{"compound": "Cu7Y4O16", "space_group": "P-1, #2", "method": "r2SCAN", "bulk modulus divided by modulus of rigidity": 2.39, "speed of longitudinal sound waves [km/s]": 6.34, "transverse sound velocity [km/s]": 3.28, "mean acoustic wave velocity [km/s]": 3.68, "Debye temp. [K]": 491, "minimum lattice thermal conductivity κ_min [W m-1 K-1]": 1.4}
{"compound": "SrSeO4 (strontium selenate)", "space_group": "I41/amd, #141", "method": "r2SCAN", "average volume per atom [Å3/atom]": 15.5, "observed": "SrSeO4 (P21/c): volume 14.52 Å³/atom (diffraction)"}
{"compound": "PdTbGe2", "space_group": "Immm, #71", "method": "r2SCAN", "ΔEf [eV/atom]": -0.81}
{"compound": "AuRh2Y2", "space_group": "P4/mbm, #127", "method": "r2SCAN", "nearest-neighbour Rh–Rh distance [Å]": 2.73, "NN Y–Rh separation [Å]": 2.76, "NN Rh–Au separation [Å]": 2.84}
{"compound": "EuNa4Ge2S6", "space_group": "C2, #5", "method": "r2SCAN", "number of electrons in occupied 5d states per Eu atom": 1.3, "number of electrons in occupied 4f states per Eu atom": 6.9, "barycentre of the filled part of the Eu 4f band referenced to the valence band edge Ev [eV]": -0.05, "number of electrons in occupied 4s states per Ge atom": 1.2, "barycentre of the filled part of the Ge 4s band referenced to the valence band edge Ev [eV]": -11.40, "number of electrons in occupied 4p states per Ge atom": 2.3}
{"compound": "TaCrFe4", "space_group": "P-3m1", "method": "r2SCAN", "ΔEf [eV/atom]": 0.08}
{"compound": "PbKBrF2", "space_group": "Cmcm, #63", "method": "r2SCAN", "hull distance [meV atom⁻¹]": 0.0, "cohesion energy [eV/atom]": 3.70, "ρ [g/cm³]": 5.34, "energy of formation including the spin-orbit interaction [eV/atom]": -2.281}
{"compound": "MoYO4", "space_group": "C2/c, #15", "method": "r2SCAN+U shifted to the HSE06 gap", "calculated offset of the absorption onset above the band gap [eV]": 1.42, "direct-transition absorption onset at α = 10 × 10⁴ cm⁻¹ [eV]": 4.07, "α_dir(589 nm) [per μm]": 0.28, "ideal PCE at 0.5 μm absorber thickness (direct transitions only) [%]": 8.3}